DFT results

| formula | space group | method | atomic volume [Å^3/atom] | measured |
|---|---|---|---|---|
| rhombohedral FHK₂ | R3̄m, rhombohedral | SevenNet-0 (machine-learned potential) | 21.2 | - |
| monoclinic SnTe₄Y₂ | C2/m, monoclinic | PET-MAD-S 1.6 (machine-learned potential) | 35.8 | - |
| Co2Ni3PtSi6 | Pm | BEEF-vdW | 12.1 | - |
| Th4Cu3AgAs4O4 | I-42m | r2SCAN | 17.1 | - |
| tetragonal Al₂GaPbPt₁₂ | I4/mmm, tetragonal | revTPSS | 15.1 | - |
| Sr2CeIrO6 | P21/c | MACE-MPA-0 (machine-learned potential) | 14.4 | volume 14.07 Å³/atom (diffraction) |
| tetragonal IrNi₂PdSi₂ | P4mm, tetragonal | SevenNet-l3i5 (machine-learned potential) | 12.7 | - |
| Sr4Pd4Au4As4BiSb3 | I4mm | HSE06 | 23.1 | - |
| orthorhombic Be₂Cd₃SSe₄ | Imm2, orthorhombic | HSE06 | 22.9 | - |
| tetragonal PbY₂Zn₂ | P4/mbm, tetragonal | PET-OMat-S (machine-learned potential) | 23.7 | - |
| orthorhombic Ge₃Pd₅Pt | Amm2, orthorhombic | PET-OMat-S (machine-learned potential) | 15.6 | - |
| cubic CdF₆Hf | Fm3̄m, cubic | r2SCAN | 18.8 | - |